{"formula": "Tl2HgSnS4", "sg": "C2", "xc": "r²SCAN", "formation enthalpy [eV per atom]": -0.43}
{"formula": "tetragonal Ba₂YAgO₄", "sg": "P4/mmm", "case": "pressurized to 10 GPa", "xc": "rSCAN", "computed lowest direct band-gap energy E_dir [eV]": 2.019}
{"formula": "rhombohedral Zn₂LaBiO₆", "sg": "R3̄", "xc": "r²SCAN", "remark": "doubtful", "reciprocal of the direction-averaged inverse hole effective mass [m0]": 1.547}
{"formula": "gamma-Nb₄N₃", "measured": "a = 4.382, c = 8.632 Å (tetragonal ordered); NbN0.75 (alloy, γ, I4/mmm): density 8.32 g/cm³ (pycnometric)", "xc": "r²SCAN", "a [angstrom]": 4.395, "unit-cell edge length c [angstrom]": 8.615, "mass per unit volume [g/cm^3]": 8.256, "average nearest-neighbour interatomic distance [angstrom]": 2.173, "shortest Nb nearest-neighbour distance [angstrom]": 2.154, "longest Nb bond length in the first coordination shell [angstrom]": 2.236}
{"formula": "orthorhombic W₂VMoS₈", "sg": "Imm2", "xc": "rev-vdW-DF2", "computed bandgap energy [eV]": 0.00}
{"formula": "tetragonal MgNa₂SnS₄", "sg": "I4̄", "xc": "PBEsol", "formation enthalpy [eV per atom]": -0.99}
{"formula": "Ba2CoAuN2", "sg": "Pmmm", "case": "on the lattice of Ba2CoCuN2", "xc": "HSE06", "total magnetic moment per atom [μB/atom]": 0.01}
{"formula": "trigonal Ta₃Cr₂Mo₄", "sg": "P3̄m1", "xc": "r²SCAN", "a [angstrom]": 4.448, "unit-cell edge length c [angstrom]": 8.115, "mass per unit volume [g/cm^3]": 12.31, "average nearest-neighbour interatomic distance [angstrom]": 2.667, "shortest Ta nearest-neighbour distance [angstrom]": 2.684, "longest Ta bond length in the first coordination shell [angstrom]": 2.782}
{"formula": "tetragonal Fe₅Co₂Pt", "sg": "I4̄m2", "xc": "MN15-L", "remark": "doubtful: the cells may differ in a second way, such as a distortion that only some of them made, so their differences needn't come from the stated change", "DOS within ~0.2 eV of E_F [states/eV per atom]": 0.624, "spin polarization around the Fermi energy [%]": -61.54, "largest on-site spin moment [Bohr magnetons]": 3.064}
{"formula": "Magnéli phase Ti₉O₁₇", "xc": "GFN1-xTB (tight binding)", "computed bandgap energy [eV]": 0.00}
{"formula": "rhombohedral HgB₂GeO₆", "sg": "R3̄", "case": "(112̄0) in-plane biaxial strain of -1.5%", "xc": "HSE06+BSE", "RI at 589 nm (incl. excitons)": 1.987}
{"formula": "rhombohedral Cd₃S₂Se", "sg": "R3m", "xc": "PET-OMat-S (machine-learned potential)", "cell volume per atom [Å3/atom]": 27.4}
{"formula": "monoclinic Cu₂HgPbSeTe₃", "sg": "Cm", "case": "lattice parameters set to Cu₂HgGeSeTe₃ values", "xc": "r²SCAN", "DOS within ~0.2 eV of E_F [states/eV per atom]": 0.155}
{"formula": "triclinic GeH₃F₂NOS", "sg": "P1̄", "case": "pressurized to 0.5 GPa", "xc": "r2SCAN+rVV10+SOC", "remark": "doubtful", "electron effective mass [m0]": 0.78}
{"formula": "trigonal SrMg₂Sb₂O₈", "sg": "P3̄", "xc": "MACE-MPA-0 (machine-learned potential)", "cell volume per atom [Å3/atom]": 17.9}
{"formula": "trigonal Hg₂CdSeTe₂", "sg": "P3m1", "xc": "r²SCAN", "a [angstrom]": 4.554, "unit-cell edge length c [angstrom]": 11.14, "mass per unit volume [g/cm^3]": 7.036, "average nearest-neighbour interatomic distance [angstrom]": 2.763}
{"formula": "Zr2Pt2GaBi", "sg": "I-42d", "xc": "PET-OMAD-S (machine-learned potential)", "remark": "without LO-TO splitting", "highest Γ-point phonon frequency [cm⁻¹]": 226}
{"formula": "Ba3Ag2P4", "sg": "C2/m", "xc": "HISS", "remark": "doubtful", "DOS within ~0.2 eV of E_F [states/eV per atom]": 0.295}
{"formula": "rhombohedral Cu₅Ge", "sg": "R32", "case": "+1.5% [112̄0] uniaxial strain", "xc": "r²SCAN", "average transverse strain [%]": -0.520}
{"formula": "K3NiO2", "sg": "P42/mnm", "measured": "K3NiO2 (P41212): volume 21.34 Å³/atom (diffraction)", "xc": "PBEsol", "cell volume per atom [Å3/atom]": 20.6}
{"formula": "triclinic ordered Sr₂AsCl₀.₅Br₀.₅", "sg": "P1̄", "case": "pressurized to 6 GPa", "xc": "LDA", "computed lowest direct band-gap energy E_dir [eV]": 0.176}
{"formula": "orthorhombic Ru₂RhAgAl₆", "sg": "Amm2", "xc": "BEEF-vdW", "remark": "doubtful: it includes the strain energy of another functional's geometry", "formation enthalpy [eV per atom]": -0.56}
{"formula": "cubic Ba₂PbTiO₆", "sg": "Fm3̄m", "case": "(001) in-plane biaxial strain of +3%", "xc": "WC", "reciprocal of the direction-averaged inverse hole effective mass [m0]": 1.183, "E(ε) − E(0) [meV/atom]": 21.12, "mean in-plane stress σ_∥ (positive = tensile) [GPa]": 7.658}
{"formula": "orthorhombic Pt₅Ag₃", "sg": "Amm2", "case": "(001) in-plane biaxial strain of +1%", "xc": "PET-OMat-S (machine-learned potential)", "E(ε) − E(0) [meV/atom]": 2.422, "mean in-plane stress σ_∥ (positive = tensile) [GPa]": 2.396}
{"formula": "hexagonal ScTiCu", "sg": "P6̄2m", "xc": "r²SCAN", "total magnetic moment per atom [μB/atom]": 0.37}
{"formula": "trigonal Co₃Pt₂Ni", "sg": "P3m1", "xc": "HSE06", "formation enthalpy [eV per atom]": -0.24}
{"formula": "NaCuBrI", "sg": "P3m1", "xc": "r²SCAN", "electron effective mass [m0]": 0.25}
{"formula": "triclinic ordered Si₀.₃₇₅Ge₀.₆₂₅O₂", "sg": "P1", "case": "pressurized to 6 GPa", "xc": "TPSS", "electron effective mass [m0]": 0.44}
{"formula": "tetragonal magnesium orthogermanate", "sg": "I4̄2d", "measured": "Mg2GeO4 (Fd-3m): volume 10.01 Å³/atom (diffraction)", "xc": "r²SCAN", "cell volume per atom [Å3/atom]": 12.1}
{"formula": "rhombohedral Mn₂NiMoO₆", "sg": "R3", "xc": "PBEsol", "remark": "doubtful", "a [angstrom]": 4.873, "unit-cell edge length c [angstrom]": 14.28, "mass per unit volume [g/cm^3]": 6.113, "average nearest-neighbour interatomic distance [angstrom]": 1.943}
{"formula": "hexagonal zinc polonide", "sg": "P6₃mc", "case": "(0001) in-plane biaxial strain of +2%", "xc": "r2SCAN0", "computed bandgap energy [eV]": 1.31}
{"formula": "cubic ZnIr₂Ge", "sg": "Fm3̄m", "xc": "LDA", "DOS within ~0.2 eV of E_F [states/eV per atom]": 0.390, "⟨v_F⟩ [10⁵ m/s]": 3.419}